compound	symmetry	system	functional	remark	volume [Å³/atom]	measured
B2 CoTi	Pm-3m	-	DFT-PBE	-	13.2	-
W₂Mo₂GeSi₇	Pm	-	DFT-PBEsol	-	13.6	-
CuPt-ordered InGaP2	R3m	-	MACE-MPA-0 (machine-learned potential)	-	23.9	-
Sr2ZnSn3O9	P4/mmm	at 4.5 GPa	DFT-r2SCAN	-	12.8	-
SnO₂	I4/m	-	DFT-PBEsol	-	13.7	SnO2 (P42/mnm): volume = 11.91 Å³/atom (diffraction)
Fe₅Co₄Pt₂Ni₃	P4mm	+3% uniaxial strain along [001]	SevenNet-l3i5 (machine-learned potential)	doubtful: it relaxed to a cell whose proportions differ from the given one's by over 8%	12.0	-
Pt₄GeSi₃	Pm	-1.2% biaxial strain in the (100) plane	DFT-PBEsol	-	15.1	-
PtNiSi	F4̄3m	at 10 GPa	revPBE	-	14.2	-
CdMg2ZnS3Se	Cm	+2.4% biaxial strain in the (001) plane	PBEsol+D3(BJ)	-	22.6	-
Hg2FI	I4mm	-	rev-vdW-DF2	-	30.3	-
Al₄SbAs₃	P4̄3m	-	DFT-PBE	-	25.1	-
LaOs₃Si₂	P6/mmm	-	DFT-PBE	-	17.1	-
Ba₃HfZr₂O₉	P4/mmm	-	DFT-PBEsol	-	14.5	-
ScInN₂	Pmm2	-1.5% biaxial strain in the (001) plane	MACE-MPA-0 (machine-learned potential)	-	12.0	-
Li₂RhAl	F4̄3m	-	PET-MAD-S 1.6 (machine-learned potential)	-	13.2	volume = 13.57 Å³/atom (diffraction)
HgZnTe₂	P3m1	+0.75% biaxial strain in the (0001) plane	PET-OMAD-S (machine-learned potential)	-	31.5	-
CeYCo₆B₄	P6/mmm	+1.5% biaxial strain in the (0001) plane	DFT-PBEsol	-	10.8	-
Ti₂CO₂	I4̄m2	-	SevenNet-0+D3(BJ) (machine-learned potential)	doubtful: it relaxed to a cell whose proportions differ from the given one's by over 8%	11.3	-
TaVS₅	Pm	at 6 GPa	DFT-PBE	-	19.1	-
In2GaS3	Immm	-	PET-OMat-S (machine-learned potential)	-	22.0	-
LiScSTe	Pmm2	-	DFT-PBEsol	-	21.7	-
TaNbO2S2	Cm	+0.8% biaxial strain in the (100) plane	PBE+D3(BJ)	-	16.0	-
Na₆Cr₆NiO₁₄	R3̄	-	PBE+U	-	11.0	-
K₂SeOF₄	Cmcm	-	DFT-PBEsol	-	15.9	-
Sc₂Ge₂Te₅	P3̄m1	-2.4% biaxial strain in the (0001) plane	DFT (LDA)	-	26.3	-
Ta₂Mo₄CN₅	P3m1	-2% biaxial strain in the (0001) plane	MACE-MPA-0 (machine-learned potential)	-	10.2	-
HfSnO4	F-43m	-	DFT-PBE	-	30.0	-
PbSnSeTe	P4/mmm	-	PET-MAD-S 1.6 (machine-learned potential)	-	31.4	-
MgAl₂SnO₆	R32	-	DFT-r2SCAN	-	9.5	-
guanajuatite (Bi₂Se₃)	-	-	r2SCAN+rVV10	-	28.4	volume = 28.11 Å³/atom (diffraction)
cubic CaTiO₃	Pm3̄m	-	DFT-PBE	-	11.7	CaTiO3 (Pnma): volume = 11.17 Å³/atom (diffraction)
NaBS2	R3m	-	DFT-PBE	-	18.0	NaBS2 (R-3c): volume = 20.65 Å³/atom (diffraction)